Calculated properties

crystal & space group & system & functional & remark & result & experiment \\
\hline
HfO$_6$Sr$_2$Zr & P4mm & - & PBEsol & - & V/N 14.0 Å³ per atom & - \\
BP (boron phosphide) & P6$_3$/mmc & - & r²SCAN & doubtful: it includes the strain energy of another functional's geometry & energy relative to zinc blende 1337 meV per atom & - \\
TaNbC & P2/m & +0.5% biaxial strain in the (001) plane & PET-OMat-S (machine-learned potential) & - & V/N 14.2 Å³ per atom & - \\
Co$_7$Mo$_3$Ta$_3$ & R3m & - & MACE-MPA-0 (machine-learned potential) & - & stiffness matrix element C44 74.67 GPa & - \\
Cs2Na3CoO4 & Ibam & - & PBE+U & - & lattice parameter a 5.668 Å; b lattice parameter 11.19 Å; length of lattice vector c 12.25 Å & - \\
MgO2 & Pa-3 & - & PBEsol & - & V/N 9.5 Å³ per atom & - \\
Co$_{13}$ErMn$_4$Pr & Cm & - & PBE & - & heat of formation -0.01 eV per atom & - \\
O$_6$PbSrZr$_2$ & Pmm2 & - & PBE & - & lattice parameter a 4.158 Å; b lattice parameter 8.349 Å; length of lattice vector c 4.272 Å; density 6.420 g/cm3; nearest-neighbor distance averaged over all atoms 2.162 Å; shortest Pb–neighbor distance in the first coordination shell 2.518 Å & - \\
Pb$_2$ZrTiO$_6$ (PZT 50/50) & P4/mmm & at 5 GPa, relaxed from the Cmmm structure & PBE & - & relative enthalpy ΔH vs. the P4/mmm polymorph 0.000 meV per atom & - \\
PtAl2 & I4/mmm & -1% biaxial strain in the (001) plane & PBE & - & frequency of the lowest Γ-point optical mode (negative values denote imaginary frequencies) 158.2 cm-1 & - \\
HfS$_4$Sn & P-3m1 & at 0.5 GPa & LDA+SOC & - & calculated E$_{gap}$ 0.63 eV & - \\
cubic SZO & - & at 5 GPa & PBE & - & lattice parameter a 4.130 Å; density 5.346 g/cm3; nearest-neighbor distance averaged over all atoms 2.236 Å; shortest O–neighbor distance in the first coordination shell 2.065 Å; d$_{max}$ from O to its first coordination shell 2.065 Å; relative change in volume ΔV/V$_0$ -3.023 % & SrZrO3 (cubic perovskite, Pm-3m) at ambient pressure: a = 4.154 Å; SrZrO3 (cubic, Pm-3m) at ambient pressure: density = 5.48 g/cm³ (theoretical density) \\
ScInN2 & P-4m2 & - & PBEsol & - & Debye temperature Θ$_D$ from the average sound velocity 395.7 K & - \\
Cd2AsCl & R-3m & at 6 GPa & PBE & - & relative change in volume ΔV/V$_0$ -10.42 % & - \\
CuAl3 & P4/mmm & - & r²SCAN & - & V/N 14.6 Å³ per atom & - \\
LaY2LuO6 & Cm & - & MACE-MPA-0+D3(BJ) (machine-learned potential) & - & heat of formation -3.74 eV per atom & - \\
MnTe (manganese telluride) & Cmcm & - & WC & doubtful: it includes the strain energy of another functional's geometry & heat of formation -0.01 eV per atom & MnTe (P63/mmc): formation enthalpy = -111.3 kJ/mol, or -0.5768 eV/atom (powder, 298 K, calorimetry) \\
Al$_2$GaP$_3$ & Cmc2$_1$ & Cmc21 chemical order, 44% hetero-pairs & PBE+D3(BJ) & doubtful: it includes the strain energy of another functional's geometry & total energy with respect to the Cm-ordered phase -0.012 meV per atom & - \\
AlInN$_3$Sc & P3m1 & - & PBE0 & - & calculated E$_g$^dir 4.265 eV & - \\
wurtzite InAs & P63mc & - & PBEsol & doubtful & stiffness matrix element C44 20.96 GPa; Poisson's ratio (Hill) 0.311; Vickers hardness (empirical model) 3.690 GPa; isotropic aggregate V$_P$ 3.988 km s⁻¹; aggregate shear-wave velocity V$_S$ 2.087 km s⁻¹; Debye temperature Θ$_D$ from the average sound velocity 228.7 K & InAs (F-43m): Poisson's ratio = 0.28 (polycrystal), Knoop hardness = 3.8 GPa, longitudinal speed of sound = 4.35 km/s, transverse speed of sound = 2.35 km/s; InAs (sphalerite, F-43m): Debye temperature = 249 K (0 K) \\
O$_4$TiV & P2$_1$/c & - & vdW-DF-C09 & doubtful: it includes the strain energy of another functional's geometry & heat of formation -3.00 eV per atom & - \\
CuAl & Pm-3m & - & PBEsol & - & V/N 13.0 Å³ per atom & CuAl (C2/m): volume = 14.03 Å³/atom (diffraction) \\
HfO$_4$Zr & P-4m2 & - & r²SCAN & - & V/N 11.1 Å³ per atom & - \\
SnGeO4 & Cmmm & +1.5% uniaxial strain along [100], other dimensions held & HSE06@PBE & - & calculated E$_g$^dir 2.154 eV & - \\